Computed values

crystal & symmetry & case & method & volume [Å³/atom] & lab value \\
\hline
PdZnIn4 & P4/mmm & - & PET-OMat-S (machine-learned potential) & 23.6 & - \\
trigonal Cu₃Hg₂Ti & No. 164 & - & HSE06 & 15.5 & - \\
tetragonal Ag₂La₄O & No. 139 & - & HSE06 & 27.7 & - \\
tetragonal Ag₄AuCu₃Sb₄ & No. 121 & - & r²SCAN & 19.5 & - \\
tetragonal GeSi₃TaW & No. 99 & biaxial ε∥ = +1.6%, (100) plane & HSE06 & 14.6 & - \\
Y2AsTe & R-3m & - & HSE06 & 26.7 & - \\
trigonal C₃Si₂Sn₃ & No. 156 & - & HSE06 & 16.7 & - \\
cubic AlMgPd₂ & No. 225 & - & PBEsol & 14.7 & - \\
Sn2CN4 & Aea2 & - & MS0 & 18.8 & - \\
zinc-blende HgSe & F-43m & -1.5% uniaxial strain along [111] & r²SCAN & 29.4 & unstrained HgSe (F-43m): volume = 28.07 Å³/atom (diffraction) \\
AuCu5Sn2 & Amm2 & - & r²SCAN & 15.0 & - \\
rhombohedral Be₃Cd₂Se₇Zn₂ & No. 160 & - & optB86b-vdW & 22.0 & - \\
tetragonal K₂O₄Te & No. 139 & - & PBEsol & 15.1 & K2O4Te (Pnma): volume = 18.52 Å³/atom (diffraction) \\
MgZnS2 & R-3m & - & PBEsol & 22.6 & - \\
tetragonal AlGa₂NP₂ & No. 119 & biaxial ε∥ = -1.2%, (001) plane & r²SCAN & 16.8 & - \\
SnBr2 & C2/m & - & LDA & 29.2 & - \\
SnO2 & Pbca & +1.5% biaxial strain in the (001) plane & SevenNet-l3i5 (machine-learned potential) & 11.6 & unstrained SnO2 (P42/mnm): volume = 11.91 Å³/atom (diffraction) \\
KCdSbCl6 & P312 & -2% biaxial strain in the (0001) plane & HISS+SOC & 31.0 & - \\
cubic Al₃Co₅ & No. 229 & - & PBEsol & 11.1 & - \\
SrMnSn & P4/nmm & - & rVV10 & 27.5 & volume = 28.01 Å³/atom (diffraction) \\
monoclinic BiGeSeTe₂ & No. 5 & biaxial ε∥ = +0.5%, (001) plane & LDA & 30.3 & - \\
triclinic Cu₂S₃SeSiSr & No. 1 & biaxial ε∥ = +1.6%, (001) plane & PBEsol & 20.8 & - \\
pyroxene-type BiGaO₃ & - & - & r²SCAN & 13.9 & - \\
orthorhombic ordered GaP₀.₂₅As₀.₅Sb₀.₂₅ & No. 25 & - & PBEsol & 23.3 & - \\